DFT results

Q: What does DFT (r2SCAN) give for LiScPdGe in P-43m (-1.5% biaxial strain in the (111) plane)?
A: The cell volume per atom is 16.1 Å^3/atom.

Task: estimate the GFN1-xTB (tight binding) result for 4H-germanium carbide (-4.5% uniaxial strain along [0001], other dimensions held).
Answer: conduction-band effective mass 0.39 m_e

Task: estimate the DFT-PBEsol result for monoclinic tin manganese oxide SnMnO4 in P2_1/c.
Answer: cell volume per atom 10.6 Å^3/atom

Q: What does PET-MAD-S 1.6 (machine-learned potential) give for MAX-phase AlCHf2?
A: The cell volume per atom is 16.3 Å^3/atom.

Q: What does DFT (r2SCAN) give for UH2O4 in Cmce (+1% biaxial strain in the (100) plane)?
A: The a-axis lattice constant is 4.212 Å, the b lattice parameter is 10.41 Å, the unit-cell parameter c is 6.967 Å, the crystallographic density Dx is 6.606 g/cm^3, the average nearest-neighbor distance ⟨dNN⟩ is 1.323 Å and the lattice strain Δd/d0 of the (100) planes is -0.440 %.
In the lab, UH2O4 (Cmce) shows a = 4.242, b = 10.302, c = 6.868 Å (single crystal, single-crystal X-ray diffraction, on the paper's own axes). In the lab, unstrained UH2O4 (α, Cmce) shows a density of 6.73 g/cm³.

Task: estimate the PBEsol+DMFT result for orthorhombic Ta6VFe intermetallic in Pmmm.
Answer: maximum dynamically screened moment of a d shell in the paramagnetic state 0.451 μ_B, maximum equal-time d-shell moment 1.873 μ_B and mass enhancement factor 1.185

Q: What does MACE-MPA-0 (machine-learned potential) give for trigonal calcium scandium zirconium oxide Ca3Sc2ZrO9 in P-3m1?
A: The cell volume per atom is 14.0 Å^3/atom.

Task: estimate the SG4 result for orthorhombic ordered PbSe0.5S1.5 in Pmc2_1.
Answer: spectral reflectance at 589 nm 41.41 %, n(589 nm) 3.983, extinction coefficient κ (λ = 589 nm) 1.536, n(193 nm) 1.330 and extinction coefficient κ (λ = 193 nm) 1.922